formula	space group	case	theory	remark	result	measured
BaSrF2I2	R-3m	(11-20) surface, 8.5 Å film	PET-MAD-S 1.6 (machine-learned potential)	-	specific surface energy 0.10 J m-2	-
LiS4Ta2	-	neutral Ta vacancy in a sheet, simulation box of 28 atoms	RPBE	doubtful	electron work function 5.75 eV	-
CoFeMn2Ni10Pd2	I4/mmm	-	DFT-PBE	doubtful: it includes the strain energy of another functional's geometry	MnFePdNi5–MnCoPdNi5 mixing energy (P4/mmm endmembers as reference) 0.637 meV/atom	-
WZ AsGa	-	(10-10) facet, thickness t = 3.5 Å	DFT-PBE	-	calculated smallest direct gap 2.136 eV	bulk AsGa (F-43m): band gap = 1.43 eV (bulk)
MnSiY	P4/nmm	-	DFT-PBEsol	-	atomic volume 17.7 Å^3/atom	-
Cl3Zr	P6_3/mcm	Zr-site Ti, 16.7% Ti substitution	DFT (LDA)	doubtful	electronic density of states near the Fermi level (within about 0.4 eV) 0.302 states/eV per atom; total magnetization of the cell 0.537 μ_B; largest on-site spin moment 0.413 μ_B	-
Al2As3GaIn3P3	Cm	-	DFT-PBEsol	doubtful	low-frequency dielectric constant 13.8	-
YNbO4	P2/c	(001) surface, 7.9 Å film	PBE0@PBE	-	calculated band gap 6.33 eV	bulk YNbO4 (C2/c): band gap = 4.1 eV
zinc blende AlSb	-	neutral antisite Al on the Sb sublattice, simulation box of 32 atoms	HSE06+D3(BJ)	-	largest on-site spin moment 0.119 μ_B	-
HgIn2	I4/mmm	(100) surface, 5.1 Å film	PET-MAD-S 1.6 (machine-learned potential)	-	specific surface energy 0.46 J m-2	-
cubic Nb3Sn	-	-	DFT-PBEsol	-	atomic volume 18.1 Å^3/atom	volume = 18.49 Å³/atom (diffraction)
ordered CuIn0.5Ga0.5O2	P-3m1	-	DFT-PBE	-	wavenumber of the lowest-lying optical phonon at the Brillouin zone centre (negative if imaginary) 47.36 cm⁻¹	-
HfTi3N2	Amm2	O substituting for N (next to 1 Hf and 5 Ti), 1 in 8	DFT-PBEsol	-	ΔE_sub -1.38 eV	-
demicheleite-(I) (BiIS)	-	(010) facet, thickness t = 4.2 Å	DFT-PBE	-	CBM depth below vacuum 3.74 eV	BiIS (Pnma): electron affinity = 4.3 eV (film, nanostructure, UPS ionisation energy minus optical gap)
HfN2W	P-6	-	DFT-r2SCAN	doubtful: it includes the strain energy of another functional's geometry	formation energy per atom -1.19 eV per atom	-
Ba2N	R-3m	-	DFT-r2SCAN	-	electronic density of states near the Fermi level (within about 0.2 eV) 0.528 states/eV per atom; mean Fermi speed 3.119 10⁵ m/s	-
Al4MoRu	Cmmm	Al-site Zn (next to 9 Al, 2 Mo and 3 Ru), substituted fraction x = 1/24	DFT-PBE	-	ΔE_sub 0.90 eV	-
ordered InAs0.5Sb0.5	P3m1	(11-20) facet, thickness t = 4.4 Å	RPBE	-	CBM depth below vacuum 3.44 eV	-
ordered Cd0.75Hg0.25SbS2Cl	Pm	-	DFT-PBE	-	atomic volume 24.7 Å^3/atom	-
CaFeO7P2	P-1	neutral interstitial O, simulation box of 44 atoms	DFT-r2SCAN	-	calculated widest gap in the density of states around EF 0.735 eV; calculated energy separation between the highest filled and lowest empty states 0.735 eV	-
Cd5HgS6	P3m1	-	LAK	-	calculated widest gap in the density of states around EF 1.326 eV; calculated energy separation between the highest filled and lowest empty states 1.326 eV	-
KInTe2	I4/mcm	Zn substituting for In, 1 in 8	DFT (LDA)	doubtful: it includes the strain energy of another functional's geometry	ΔE_sub 0.89 eV	-
B2 AuMg	Pm-3m	neutral Mg vacancy, supercell size: 32 atoms, chemical potential limit: Mg-rich	revPBE	-	defect formation enthalpy ΔHf 2.05 eV	-
Cd3SeTe2	P31m	Te-site As (site 1 of 2), 25% As substitution	DFT-r2SCAN	-	cell parameter a 7.681 Å; c 7.452 Å; ⟨d⟩ from the doped site to its 4 NNs 2.598 Å; relative variation of the volume per atom -4.060 %	-
GaSbSe2Te	R3m	sheet, 2 layers	PBE+D3(BJ)	-	average nearest-neighbour interatomic distance 2.731 Å; thickness excluding van der Waals radii 16.13 Å; mean interlayer distance 9.374 Å	-
SnSSe	P63mc	neutral S-on-Se antisite, under +1.6% of biaxial strain in the (0001) plane (on the ordered crystal's own axes), 24-atom cell, from the pure elements	MS2	doubtful: it includes the strain energy of another functional's geometry	defect formation enthalpy ΔHf -0.19 eV	-
ordered Hf0.5Zr0.5O2	I4_1/a	(110) facet, thickness t = 7.2 Å	DFT (LDA)	-	calculated band gap 3.49 eV	-
OPt3S5Zn	Amm2	-	WC	-	electronic density of states near the Fermi level (within about 0.4 eV) 0.251 states/eV per atom	-
Ge3PbSSe2Te	Pm	-	rev-vdW-DF2	-	PbGe3SSe3–PbGe3STe3 mixing energy (Pm endmembers as reference) 0.631 meV/atom	-
C4Hf2MoSi	P3m1	Hf-site Ta (site 1 of 2), substituted fraction x = 1/8	DFT-r2SCAN	doubtful: it includes the strain energy of another functional's geometry	ΔE_sub 0.60 eV	-
NaSb3F10	P63	Pb substituting for Sb, 1 in 6	HSE06@PBE	-	calculated widest gap in the density of states around EF 3.834 eV; calculated energy separation between the highest filled and lowest empty states 1.585 eV; total magnetization of the cell 1 μ_B; largest on-site spin moment 0.257 μ_B	undoped NaSb3F10 (P63): band gap = 5.0 eV
K3BaSe2Cl	P4/mmm	neutral Cl vacancy, 28-atom cell	DFT-PBEsol	doubtful: the moment doesn't fit the electron count, so bands are partly filled on this k-mesh	total magnetization of the cell 0.750 μ_B; largest on-site spin moment 0.009 μ_B	-